TaMoCo6 (space group P-6m2), at 2.5 GPa / PET-OMat-S (machine-learned potential) / mean atomic volume: 11.6 A^3/atom
Ag2InSn (space group Cmmm), +2% biaxial strain in the (010) plane / PW91 / mean atomic volume: 22.3 A^3/atom
tetragonal ordered In<sub>0.5</sub>Al<sub>0.5</sub>P (space group No. 115), under biaxial strain of +1% in the (001) plane / PW91 / mean atomic volume: 23.6 A^3/atom
tetragonal Sr<sub>2</sub>IrO<sub>4</sub> (space group No. 139), at 3 gigapascals / DFT-LDA / mean atomic volume: 13.1 A^3/atom [expt.: Sr2IrO4 (I41/acd) at ambient pressure: volume 13.89 Å³/atom (diffraction)]
C40 WSi<sub>2</sub> / DFT (PBEsol) / mean atomic volume: 13.3 A^3/atom [expt.: WSi2 (I4/mmm): volume 13.48 Å³/atom (diffraction)]
Sr₂HfRuO₆ (space group P4/mmm) / MACE-MPA-0 (machine-learned potential) / mean atomic volume: 13.5 A^3/atom
monoclinic MgSnO<sub>2</sub> (space group No. 6), at 7.5 gigapascals / PET-MAD-S 1.6+D3(BJ) (machine-learned potential) / mean atomic volume: 13.8 A^3/atom
rock-salt PbTe (space group Fm-3m) / PET-MAD-S 1.6 (machine-learned potential) / mean atomic volume: 35.1 A^3/atom [expt.: volume 33.73 Å³/atom (diffraction)]
ferroelectric orthorhombic HfO<sub>2</sub>, under biaxial strain of -2% in the (001) plane / DFT (PBE) / mean atomic volume: 10.9 A^3/atom [expt.: unstrained HfO2 (P21/c): volume 11.53 Å³/atom (diffraction)]
bct Si (space group No. 139) / GFN1-xTB (tight binding) / mean atomic volume: 23.1 A^3/atom [expt.: Si (Fd-3m): volume 20.02 Å³/atom (298 K, diffraction)]
AlIn3O6 (space group R32), R3 order with 38% unlike pairs / DFT-LDA / mean atomic volume: 11.3 A^3/atom
monoclinic Fe<sub>3</sub>Co<sub>2</sub>Ni<sub>2</sub> (space group No. 8), under biaxial strain of +3% in the (010) plane / EAM (force field) / mean atomic volume: 11.8 A^3/atom
VMoSe5 (space group I4mm) / PET-OMAD-S (machine-learned potential) / mean atomic volume: 34.4 A^3/atom
tetragonal MgAl<sub>2</sub>TiO<sub>6</sub> (space group No. 123) / rigid-ion Morse (force field) / mean atomic volume: 9.8 A^3/atom
cubic Co<sub>2</sub>AgAl (space group No. 225) / DFT (PBEsol) / mean atomic volume: 12.5 A^3/atom
monoclinic Ag<sub>3</sub>Cu<sub>3</sub>Sn<sub>2</sub> (space group No. 6), under biaxial strain of -2% in the (100) plane / DFT (PBE) / mean atomic volume: 16.9 A^3/atom
SnCuPF (space group P4/mmm) / PET-MAD-S 1.6 (machine-learned potential) / mean atomic volume: 17.4 A^3/atom
Sc2CoZn4Pb4 (space group Pmm2) / DFT (PBE) / mean atomic volume: 21.1 A^3/atom
cubic SiO<sub>2</sub> (space group No. 227) / DFT (PBE) / mean atomic volume: 17.3 A^3/atom [expt.: volume 15.04 Å³/atom (diffraction)]
cubic BaFeO<sub>3</sub> (space group No. 221), NSP calculation / BLYP / mean atomic volume: 12.5 A^3/atom [expt.: BaFeO3 (R3m): volume 13.08 Å³/atom (293 K, diffraction)]
10H-SiC (space group No. 156), uniaxially strained by +2% along [0001] / Vashishta (force field) / mean atomic volume: 10.4 A^3/atom [expt.: unstrained SiC (P3m1): volume 10.34 Å³/atom (diffraction)]
hexagonal ordered Hf<sub>0.5</sub>Zr<sub>0.5</sub> (space group No. 187) / PET-OMAD-S (machine-learned potential) / mean atomic volume: 22.1 A^3/atom
rhombohedral TiVC<sub>2</sub> (space group No. 166), under biaxial strain of -3% in the (11-20) plane / DFT (PBE) / mean atomic volume: 9.1 A^3/atom
Cd3Zn4S4Se3 (space group R3m) / Stillinger-Weber (force field) / mean atomic volume: 23.1 A^3/atom